Calculated properties

matlockite-type barium chloride fluoride
functional: PBEsol
bulk modulus: 48 GPa
experiment: bulk modulus 44 GPa (single crystal, 298 K, ultrasonic pulse echo and Brillouin scattering)

monoclinic V6O13 (hexavanadium tridecaoxide) (space group C2/m)
functional: revPBE+D3
bulk modulus: 170 GPa

tetragonal LuNi2B2C (lutetium nickel borocarbide) (space group I4/mmm)
functional: PET-OMat, Reuss's bound at 300 K, on a structure that the potential relaxed and DFT didn't
bulk modulus: 163 GPa

monoclinic CaTiSiO5 (calcium titanium silicate) (space group C2/c)
functional: optB88-vdW, Reuss's bound, as under hydrostatic pressure
bulk modulus: 125 GPa
experiment: bulk modulus 131.4 GPa (titanite structure, A2/a, isothermal, high-pressure phase, fit to data above 3.6 GPa, K' fixed at 4, high-pressure X-ray diffraction)

rutile germania (space group P42/mnm)
functional: PBE
bulk modulus: 203 GPa
experiment: bulk modulus 247 GPa (powder, diamond-anvil X-ray diffraction)

chromium germanium carbide MAX phase (space group P63/mmc)
functional: vdW-DF-cx
bulk modulus: 203 GPa
experiment: bulk modulus 165 GPa (sound velocities)

delafossite CoPdO2 (space group R-3m)
functional: r2SCAN+D4
bulk modulus: 234 GPa
experiment: bulk modulus 224 GPa (delafossite, 3rd-order Birch-Murnaghan fit, high-pressure XRD)

chalcopyrite copper gallium selenide
functional: revPBE+D3
bulk modulus: 71 GPa
experiment: bulk modulus 71 GPa (chalcopyrite)

C15 ZrMo2 (space group Fd-3m)
functional: r2SCAN+rVV10
bulk modulus: 200 GPa
experiment: bulk modulus 200.4 GPa (longitudinal and transverse sound velocities)

monoclinic Cu2GeS3 (space group Cc)
functional: HSE06
bulk modulus: 74 GPa

monoclinic B4C (boron carbide) (space group Cm)
functional: B3LYP
bulk modulus: 242 GPa
experiment: B4C (R-3m): bulk modulus 235 GPa (ambient, ultrasonic)

hcp Re (space group P63/mmc)
functional: HSEsol
bulk modulus: 422 GPa
experiment: bulk modulus 368 GPa

CuMnO2 (space group C2/m)
functional: AM05
bulk modulus: 116 GPa
experiment: bulk modulus 116 GPa (monoclinic distorted delafossite, powder, synchrotron XRD in diamond anvil cell)

CsMnBr3 (space group P63/mmc)
functional: RPBE, Reuss's bound, as under hydrostatic pressure
bulk modulus: 8 GPa

orthorhombic cesium lead tribromide (space group Pnma)
functional: MS2
bulk modulus: 19 GPa
experiment: bulk modulus 15 GPa (orange 3D perovskite, single crystal, high-pressure single-crystal XRD)

spinel MnFe2O4 (space group Fd-3m)
functional: vdW-DF-cx
bulk modulus: 161 GPa
experiment: bulk modulus 185 GPa (spinel)

monoclinic NaLiHSiB3O8 (space group P21/c)
functional: r2SCAN0
bulk modulus: 59 GPa

hcp Tc (space group P63/mmc)
functional: optB88-vdW
bulk modulus: 299 GPa
experiment: bulk modulus 281 GPa

orthorhombic CeNiC2 (space group Amm2)
functional: r2SCAN+rVV10
bulk modulus: 146 GPa

spessartine garnet Mn3Al2Si3O12
functional: r2SCAN+rVV10
bulk modulus: 183 GPa
experiment: bulk modulus 172.3 GPa (spessartine, from measured single-crystal elastic constants)

rhombohedral Na3Li(SO4)2·6H2O (space group R3c)
functional: RPBE
bulk modulus: 22 GPa

monoclinic CDP (space group P21/m)
functional: PBE+D3
bulk modulus: 23 GPa

hcp Tm (space group P63/mmc)
functional: RPBE
bulk modulus: 42 GPa
experiment: bulk modulus 44.4 GPa (300 K)

zircon-type yttrium chromate(V)
functional: RPBE, Reuss's bound, as under hydrostatic pressure
bulk modulus: 107 GPa
experiment: bulk modulus 136 GPa (zircon, powder, 300 K, high-pressure XRD)

rocksalt sodium fluoride
functional: PBE+D3
bulk modulus: 50 GPa
experiment: bulk modulus 48.3 GPa (rock salt, single crystal, 298 K, adiabatic, from single-crystal elastic constants, ultrasonic pulse)

rocksalt europium(II) selenide
functional: PBE
bulk modulus: 43 GPa
experiment: bulk modulus 52 GPa (high-pressure compression)

orthorhombic lanthanum gallate, structure relaxed at the r²SCAN level
functional: RPA
bulk modulus: 189 GPa
experiment: bulk modulus 165 GPa (second-order Birch-Murnaghan fit to published V-P data)

β-K2SO4-type thallium(I) selenate
functional: r2SCAN0, Reuss's bound, as under hydrostatic pressure
remark: it relaxed far from the starting structure
bulk modulus: 20 GPa

galena (lead(II) sulfide) (space group Fm-3m)
functional: PET-OMat, Reuss's bound at 300 K, on a structure that the potential relaxed and DFT didn't
bulk modulus: 45 GPa
experiment: bulk modulus 58.6 GPa (295 K, Voigt-Reuss-Hill average of measured elastic constants)

KCN (space group Pmmn)
functional: revTPSS
bulk modulus: 14 GPa
experiment: KCN (NaCl type, Fm-3m): bulk modulus 14.3 GPa

rocksalt samarium monotelluride, 4f electrons treated as valence
functional: RPBE
bulk modulus: 30 GPa
experiment: bulk modulus 40 GPa (cubic)

orthorhombic CuSe3Br (space group Pmna)
functional: LDA
bulk modulus: 27 GPa